Calculated properties

[DFT (r2SCAN)] CoSi2 (I4/mcm), at 1.5 GPa (remark: without LO-TO splitting): highest zone-center phonon = 445 cm-1
[hybrid DFT (HSE06)] In2AlGa3As4P2 (Cm): formation energy = -0.4 eV/atom
[DFT-PBEsol] Cd3LiCsO4 (Cm) (remark: doubtful): static dielectric constant = 14
[DFT-PBEsol] MgSn2O3 (Pmm2), on the lattice of MgZn2O3: density of states within about 0.4 eV of the Fermi level = 0.193 states/eV per atom
[revTPSS] AlNiCo2 (P4/mmm), pressure: 12 GPa: density of states within about 0.2 eV of the Fermi level = 1.017 states/eV per atom, mean Fermi velocity = 2.006 10⁵ m/s, spin polarisation near the Fermi level = -73.54 %, largest spin moment on one atom = 1.356 μB
[HISS] Au2K (Imma): volume = 26 Å³/atom [measured: Au2K (P63/mmc): volume 22.34 Å³/atom (diffraction)]
[DFT-PBEsol] PtIr3Mo4 (Fmm2): lowest optical phonon at the zone centre (negative if imaginary) = 113.2 cm⁻¹, electron-phonon coupling constant λ = 0.363, electrons' mean free path at 300 K = 8.888 nm
[DFT (r2SCAN)] Tl2PdF3Br (Amm2): calculated band gap = 1.5 eV
[GAM] AlIn3As2Sb2 (P3m1), uniaxial strain ε = +2% along [0001]: lowest optical phonon at the zone centre (negative if imaginary) = 33.48 cm⁻¹
[optPBE-vdW] SnMnMg (P4/nmm): magnetic moment = 0.0 μB/atom
[PET-OMat-S+D3(BJ) (machine-learned potential)] Cd2MgSeSTe (Cm): lowest optical phonon at the zone centre (negative if imaginary) = 39.40 cm⁻¹
[DFT (r2SCAN)] Bi2Sr2O2Te3 (C2/m) (remark: doubtful): electron effective mass = 0.34 m_e